Fe2Ni4PdPt (P4/mmm) by r2SCAN meta-GGA → electronic density of states near the Fermi level (within about 0.2 eV) 0.565 states/eV per atom, spin polarisation of the electronic states near the Fermi level -54.21 %, maximum spin magnetic moment on a single atom 3.382 Bohr magnetons, element-resolved orbital moment for the most magnetic element 0.067 Bohr magnetons
ScAgZn6 (P4/mmm) by r2SCAN meta-GGA → electronic density of states near the Fermi level (within about 0.2 eV) 0.272 states/eV per atom
Bi3NiPt (P2_1/m), at 4 GPa by DFT (PBEsol) → electronic density of states near the Fermi level (within about 0.2 eV) 0.471 states/eV per atom
rutile VO2 (P42/mnm), -2.4% uniaxial strain along [110] by DFT (PBEsol) → electronic density of states near the Fermi level (within about 0.2 eV) 0.498 states/eV per atom, spin polarisation of the electronic states near the Fermi level 89.10 %, maximum spin magnetic moment on a single atom 1.041 Bohr magnetons, ΔE vs. the undeformed cell 8.896 meV/atom, uniaxial stress (+ tensile, − compressive) -12.11 GPa
Fe4NiPt5 (P4/mmm), at 3 GPa by optPBE-vdW → electronic density of states near the Fermi level (within about 0.2 eV) 0.906 states/eV per atom, spin polarisation of the electronic states near the Fermi level -35.89 %, maximum spin magnetic moment on a single atom 2.873 Bohr magnetons
Pt6GaGe (I-42m), +0.8% biaxial strain in the (001) plane by r2SCAN+SOC → electronic density of states near the Fermi level (within about 0.2 eV) 0.531 states/eV per atom
BV2 (I4/mcm), at 5 GPa by DFT-LDA → electronic density of states near the Fermi level (within about 0.2 eV) 0.596 states/eV per atom
NaRuBiSbO6 (R3), +2.4% biaxial strain in the (0001) plane by r2SCAN meta-GGA → electronic density of states near the Fermi level (within about 0.2 eV) 0.436 states/eV per atom, spin polarisation of the electronic states near the Fermi level -100 %, maximum spin magnetic moment on a single atom 0.832 Bohr magnetons, direction-averaged in-plane stress σ_ip (positive for tension) 5.891 GPa
Ga2Ir2MgNiZr3 (Amm2) by HSE03+SOC → electronic density of states near the Fermi level (within about 0.2 eV) 0.502 states/eV per atom
Fe2Ni3Pd3 (Pm) by DFT (PBEsol) → electronic density of states near the Fermi level (within about 0.2 eV) 1.042 states/eV per atom, spin polarisation of the electronic states near the Fermi level -63.75 %, maximum spin magnetic moment on a single atom 2.755 Bohr magnetons
B2 InLa by r2SCAN meta-GGA → electronic density of states near the Fermi level (within about 0.2 eV) 0.468 states/eV per atom, average Fermi velocity 4.165 10⁵ m/s, arithmetic mean of the Voigt and Reuss shear moduli 22.14 GPa, polycrystalline Young's modulus (Hill) 58.06 GPa, elastic stiffness coefficient c11 63.13 GPa, elastic stiffness coefficient c12 45.24 GPa
RhPdNi2Ge2 (P4mm) by DFT-LDA → electronic density of states near the Fermi level (within about 0.2 eV) 0.399 states/eV per atom
O'3-sodium nickel dioxide (C2/m), under biaxial strain of +1.5% in the (001) plane by DFT (PBEsol) → electronic density of states near the Fermi level (within about 0.2 eV) 0.242 states/eV per atom, average Fermi velocity 1.347 10⁵ m/s, spin polarisation of the electronic states near the Fermi level 83.43 %, maximum spin magnetic moment on a single atom 0.701 Bohr magnetons, ΔE vs. the undeformed cell 3.598 meV/atom, direction-averaged in-plane stress σ_ip (positive for tension) 4.134 GPa; vs lab value: unstrained NaNiO2 (monoclinic Jahn-Teller distorted layered structure, C2/m): ordered moment 1 μB (powder, for Ni, neutron diffraction)
Mn3Se6V (R-3), under biaxial strain of -1.6% in the (0001) plane by DFT (PBEsol) → electronic density of states near the Fermi level (within about 0.2 eV) 0.615 states/eV per atom, spin polarisation of the electronic states near the Fermi level -7.37 %, maximum spin magnetic moment on a single atom 2.552 Bohr magnetons, ΔE vs. the undeformed cell 3.131 meV/atom, direction-averaged in-plane stress σ_ip (positive for tension) -1.965 GPa
CuIr5 (P4/mmm), fixed Ni5Cu cell by DFT (PBEsol) → electronic density of states near the Fermi level (within about 0.2 eV) 0.617 states/eV per atom
Y2FeC (Immm), +1% biaxial strain in the (001) plane by r2SCAN meta-GGA → electronic density of states near the Fermi level (within about 0.2 eV) 0.477 states/eV per atom, average Fermi velocity 3.322 10⁵ m/s, spin polarisation of the electronic states near the Fermi level -10.90 %, maximum spin magnetic moment on a single atom 1.883 Bohr magnetons
AlB2 (aluminium diboride) (P6/mmm) by MS1 → electronic density of states near the Fermi level (within about 0.2 eV) 0.127 states/eV per atom
NpP (neptunium phosphide) (P6_3/mmc) by DFT (PBEsol) → electronic density of states near the Fermi level (within about 0.2 eV) 2.327 states/eV per atom, average Fermi velocity 1.007 10⁵ m/s, spin polarisation of the electronic states near the Fermi level 80.18 %, maximum spin magnetic moment on a single atom 3.221 Bohr magnetons; vs lab value: NpP (Fm-3m): ordered moment 2.2 μB (for Np)
PdTa5 (P4/mmm) by r2SCAN meta-GGA → electronic density of states near the Fermi level (within about 0.2 eV) 0.924 states/eV per atom
L21 Fe2GaTi, under biaxial strain of +0.75% in the (001) plane by DFT (PBEsol) (remark: doubtful: the cells may differ in a second way, such as a distortion that only some of them made, so their differences needn't come from the stated change) → electronic density of states near the Fermi level (within about 0.2 eV) 0.859 states/eV per atom
CoNi4 (Immm), fixed RuNi4 cell by r2SCAN meta-GGA → electronic density of states near the Fermi level (within about 0.2 eV) 1.135 states/eV per atom, spin polarisation of the electronic states near the Fermi level -73.89 %, maximum spin magnetic moment on a single atom 2.005 Bohr magnetons
2H-niobium(IV) selenide (P6_3/mmc) by rev-vdW-DF2 (remark: doubtful: a label or description may not fit the structure that was computed) → electronic density of states near the Fermi level (within about 0.2 eV) 0.970 states/eV per atom, arithmetic mean of the Voigt and Reuss shear moduli 20.91 GPa, polycrystalline Young's modulus (Hill) 54.44 GPa, elastic stiffness coefficient c11 141.3 GPa, elastic stiffness coefficient c12 48.59 GPa, elastic stiffness coefficient c13 11.61 GPa; vs lab value: C11 106 GPa, C12 14 GPa, C13 31 GPa
RuW (Imma) by BEEF-vdW → electronic density of states near the Fermi level (within about 0.2 eV) 1.080 states/eV per atom, average Fermi velocity 3.133 10⁵ m/s
MnNbNi2 (I4/mmm) by DFT (PBEsol) → electronic density of states near the Fermi level (within about 0.2 eV) 0.714 states/eV per atom, average Fermi velocity 3.416 10⁵ m/s, spin polarisation of the electronic states near the Fermi level -26.95 %, arithmetic mean of the Voigt and Reuss shear moduli 93.95 GPa, polycrystalline Young's modulus (Hill) 245.2 GPa, elastic stiffness coefficient c11 267.8 GPa